Calculated properties

SevenNet-l3i5 (machine-learned potential) gives Fe2Si (space group P-3m1) (uniaxial strain ε = +1.6% along [0001]) an average volume per atom of 10.9 Å³/atom.
DFT (PBEsol) gives CsKNaP (space group P-3m1) an average volume per atom of 33.8 Å³/atom.
PET-OMat-S (machine-learned potential) predicts that NpAsTe (space group P4/nmm) has an average volume per atom of 25.3 Å³/atom.
PET-OMat-S (machine-learned potential) gives MnRh2S4 (space group Fd-3m) an average volume per atom of 18.1 Å³/atom.
PET-OMAD-S (machine-learned potential) predicts that SrHfO3 (space group Cmcm) (+2% uniaxial strain along [100]) has an average volume per atom of 20.8 Å³/atom.
DFT (PBEsol) gives LaYFe2CSi2 (space group Cm) an average volume per atom of 16.0 Å³/atom.
HSE06 hybrid DFT gives orthorhombic antiperovskite Ca3SiO (space group Pnma) (-0.5% biaxial strain parallel to (010)) an average volume per atom of 20.8 Å³/atom. In experiments on unstrained Ca3SiO (Pnma), the volume is 20.98 Å³/atom (diffraction).
LAK gives CrRu3 (space group Pm-3m) an average volume per atom of 13.6 Å³/atom.
SevenNet-0 (machine-learned potential) gives K3Rb3H4F2 (space group C2) an average volume per atom of 23.7 Å³/atom.
r2SCAN meta-GGA predicts that AgAuGa2Te8 (space group P-1) has an average volume per atom of 27.7 Å³/atom.
DFT (PBEsol) gives Fe4Ni5Pt (space group Amm2) an average volume per atom of 11.2 Å³/atom.
DFT-LDA gives Sn (space group Pm-3m) an average volume per atom of 27.0 Å³/atom. As measured, Sn (I41/amd) has a volume of 27.06 Å³/atom (298 K, diffraction).
r2SCAN meta-GGA gives Mo3Zn (space group Pm-3n) an average volume per atom of 15.0 Å³/atom.
PET-OMat-S (machine-learned potential) gives FeNi2Te4 (space group C2/m) an average volume per atom of 20.1 Å³/atom.
HSE06 hybrid DFT gives RhSn4 (space group P3_121) (-1% biaxial strain parallel to (11-20)) an average volume per atom of 22.8 Å³/atom.
rev-vdW-DF2 predicts that TaMo3Se6Te2 (space group Cm) has an average volume per atom of 22.1 Å³/atom.